Simulation summary

## akimotoite (magnesium metasilicate) [R3̄]
PBE0@PBE results
calculated energy gap: 8.40 eV
lab value: MgSiO3 (enstatite, Pbca): band gap = 8.8 eV (300 K, normal-incidence specular reflectance)

## cadmium germanium phosphide chalcopyrite (110) surface, 10.1 Å slab
PBE results
calculated energy gap: 0.94 eV
lab value: bulk CdGeP2 (I-42d): band gap = 1.8 eV

## gallium arsenide (110) surface, 4.0 Å slab
HSE06@PBE results
calculated energy gap: 2.18 eV
lab value: bulk GaAs (zincblende, F-43m): band gap = 1.42 eV (300 K, spectroscopic ellipsometry)

## pyrite-type zinc diselenide (110) surface, 9.0 Å slab
HSE06 results
calculated energy gap: 1.81 eV

## fluorite calcium fluoride
GW (G0W0 from PBEsol) results
calculated energy gap: 10.45 eV
lab value: optical gap = 11.2 eV (VUV reflectance)

## sodium tetraselenophosphate [P4̄2₁c]
PBEsol results
calculated energy gap: 1.05 eV

## wurtzite aluminum phosphide (112̄0) surface, 11.7 Å slab
HSE06@PBE results
calculated energy gap: 2.62 eV
lab value: bulk AlP (phase not stated): band gap = 2.5 eV (rounded value)

## AlScBi₂O₆ [R3]
LDA results
calculated energy gap: 2.89 eV